DFT results

Compound & Space group & measured & Functional & Calculated band gap with spin-orbit coupling [eV] \\
\hline
RaCe2S3 & P-3m1 & - & r2SCAN+rVV10 & 0.00 \\
monoclinic Pd$_{3}$Sn$_{2}$Te$_{2}$ & P2$_{1}$/c & - & HSE & 0.00 \\
orthorhombic Ba$_{2}$AgSn$_{3}$ & Fmmm & - & r²SCAN & 0.00 \\
hexagonal Eu$_{2}$IrGa$_{3}$ & P6$_{3}$/mmc & band gap 0 eV (metallic, no gap) & r²SCAN & 0.00 \\